[DFT-r2SCAN] CdI2-type VI2 [P-3m1]: maximum local moment m_max = 2.65 μB, magnetization = 0.00 T, magnetic energy difference ΔE = E_other − EFM (lowest-energy other order) = -2 meV per magnetic atom
[r2SCAN+rVV10] hexagonal Cl2 Pb1 [P63mc]: V/N = 28.0 Å^3/atom; vs lab value: Cl2 Pb1 (Pnma): volume = 25.91 Å³/atom (diffraction)
[r2SCAN+rVV10] rhombohedral Cr1 Hf2 Mn2 N5 [R-3m]: maximum local moment m_max = 3.57 μB, magnetization = 0.00 T, magnetic energy difference ΔE = E_other − EFM (lowest-energy other order) = -366 meV per magnetic atom
[rev-vdW-DF2] triclinic As4 F1 O6 Tl1 [P1]: heat of formation = -1.31 eV per atom
[DFT-r2SCAN] Li3SbO4 [P2/c]: ρ = 4.55 g/cm^3, energy above the convex hull of competing phases = -42 meV/atom, E_coh = 4.35 eV per atom
[DFT-r2SCAN] tetragonal Cs2 H4 Mg1 [I4/mmm]: ρ = 3.54 g/cm^3
[DFT-r2SCAN] Gd5Pd2 [C2/c]: ρ = 8.36 g/cm^3, energy above the convex hull of competing phases = 22 meV/atom, E_coh = 4.53 eV per atom, Fermi-level density of states = 0.78 per eV per atom
[DFT-r2SCAN] tetragonal Ge3 Hf2 Ta3 Yb1 [I4/mmm]: ρ = 12.46 g/cm^3, E_coh = 6.18 eV per atom, Fermi-level density of states = 0.44 per eV per atom
[r2SCAN+rVV10] trigonal As2 Be1 Mg1 Zn1 [P3m1]: calculated electronic band gap = 0.81 eV
[DFT-PBE] orthorhombic Be1 Br1 Cl2 Li1 [Cmc21]: energy above the convex hull of competing phases = 22 meV/atom
[DFT-r2SCAN] LiCu3HfSe4 [P-43m]: calculated electronic band gap = 1.96 eV
[DFT-r2SCAN] cubic In1 Pa1 Ru2 [Fm-3m]: V/N = 18.4 Å^3/atom